First-principles data

crystal  symmetry  case  method  remark  result  experiment
CoMo  Pm-3m  -  GGA-PBEsol  without LO-TO splitting  highest zone-center phonon frequency 147 cm⁻¹  -
CoNiSi4  C2/m  +3% uniaxial strain along [001]  r²SCAN  -  density of states within about 0.4 eV of the Fermi level 0.179 states/eV per atom  -
CuPbF6  P-1  +1.5% shear strain between [001] and [100]  GGA-PBEsol  -  net magnetic moment 0.12 μB per atom  -
AsPSb2  P-4m2  -  GGA-PBEsol  -  density of states within about 0.2 eV of the Fermi level 0.375 states/eV per atom; mean Fermi velocity 8.093 10⁵ m/s  -
CuO2Sn  -  free-standing 2D crystal, uniaxial strain of +1.6% in the sheet plane, transverse to the shortest primitive vector  optB86b-vdW  doubtful  work function 5.47 eV  -
Hf2AgCd  P4mm  +1.5% biaxial strain in the (001) plane  GGA-PBE  -  lattice constant a 3.247 Å; lattice constant c 7.988 Å; density 11.38 g/cm³; mean distance to the nearest neighbour 2.984 Å; shortest distance from Ag to its first shell of neighbours 2.935 Å; longest distance from Ag to its first shell of neighbours 3.247 Å  -
KO4W2  Fd-3m  under 3 GPa  PET-OMat-S (machine-learned potential)  -  volume 15.1 Å³ per atom  -
Sb2Te3  Pnma  -  PET-OMat-S+D3(BJ) (machine-learned potential)  -  volume 31.8 Å³ per atom  Sb2Te3 (R-3m): volume 31.97 Å³/atom (302 K, diffraction)
PdSb  P6_3/mmc  input structure: wurtzite (B4)  MACE-MPA-0 (machine-learned potential)  -  volume 24.9 Å³ per atom  -
Li8PtO6  R-3  at 10 GPa  GGA-PBEsol  -  lowest optical phonon at the zone centre (negative if imaginary) 228.3 cm⁻¹; mean electronic relative permittivity 3.946; long-wavelength refractive index (mean over directions) 1.987; birefringence (extraordinary less ordinary index) 0.028  -
MnPt3  Pm-3m  fixed MnCo3 cell  r²SCAN  doubtful  mean Fermi velocity 5.584 10⁵ m/s  -
Cs2I6Sn double perovskite  -  -  MACE-MPA-0 (machine-learned potential)  -  formation energy -1.09 eV per atom  -
KBiTi2O6  P4/mmm  at 5 GPa  GGA-PBEsol  doubtful  mean electron effective mass 0.67 electron masses  -
GaSeTeTl  Fmmm  -  GGA-PBE  -  volume 30.1 Å³ per atom  -
C5GeSi4  P3m1  -  GGA-PBEsol  -  hole mass (harmonic mean over directions) 0.559 m_e  -
In3PAsSb  Cm  -  GGA-PBEsol  -  volume 29.2 Å³ per atom  -
Ta2NbPS10  Pmm2  -  GGA-PBEsol  -  density 4.457 g/cm³; mean distance to the nearest neighbour 2.283 Å; lattice constant a 4.525 Å; lattice constant b 8.609 Å; lattice constant c 7.712 Å; mean distance from the S site to its first shell of neighbours 2.355 Å  -
AsIn4NSb2  R3m  -  r²SCAN  doubtful: it includes the strain energy of another functional's geometry  formation energy 0.03 eV per atom  -
AsCaCdI  P-6m2  -  GGA-PBEsol  without LO-TO splitting  highest zone-center phonon frequency 229 cm⁻¹  -
GeHfO8Si2  Immm  -  r²SCAN  -  density 6.438 g/cm³; mean distance to the nearest neighbour 1.824 Å; lattice constant a 5.755 Å; lattice constant b 6.150 Å; lattice constant c 6.345 Å; mean distance from the Ge site to its 6 nearest neighbours 1.918 Å  -
O3SiZn  Ibam  +0.5% uniaxial strain parallel to [010]  DFT-LDA  -  mean electron effective mass 0.45 electron masses  -
Sn2CGe  R3m  -1.5% biaxial strain in the (10-10) plane  GGA-PBE  -  density of states within about 0.2 eV of the Fermi level 0.183 states/eV per atom; mean Fermi velocity 4.230 10⁵ m/s; energy relative to the unstrained cell 4.136 meV/atom; mean in-plane stress, positive in tension -1.948 GPa  -
24R-SiC  R3m  +3% biaxial strain in the (0001) plane  optB88-vdW  -  hole mass (harmonic mean over directions) 0.530 m_e  unstrained SiC (phase not stated): hole mass 1 m_e
cubic CuO4Rh2  -  under 6 GPa  PW91+U  -  net magnetic moment 0.11 μB per atom  -
GeHf2O6  C222  ε_biax = +1.5% in the (100) plane, all other strains zero  r2SCAN+rVV10  -  computed smallest direct gap 4.795 eV  -
AlFeO3  R32  -  DFT-LDA  -  largest spin moment on one atom 3.837 μB  -
SnSi4C5  Imm2  -  GGA-PBEsol  doubtful  static dielectric constant 11.3  -
CdHgSe2  P3m1  -  GGA-PBEsol  doubtful  elastic constant C44 11.78 GPa; Poisson's ratio (Hill average) 0.380; longitudinal speed of sound in a polycrystal 3.195 km/s; transverse speed of sound in a polycrystal 1.406 km/s; elastic Debye temperature 154.6 K  -
CaMgTe4  P2_1/c  -  GGA-PBE  doubtful  mean electron effective mass 0.76 electron masses  -
C11b Ni2Ta  -  under 15 GPa  EAM (force field)  doubtful: it relaxed to a cell whose proportions differ from the given one's by over 8%  lowest optical phonon at the zone centre (negative if imaginary) 195.9 cm⁻¹  -
Ni4O8PbTi  F-43m  fixed Ni4TiGeO8 cell  GGA-PBEsol  -  largest spin moment on one atom 1.407 μB  -
GaAlN2  P3m1  -  DFT-LDA  doubtful: it includes the strain energy of another functional's geometry  formation energy -1.28 eV per atom  -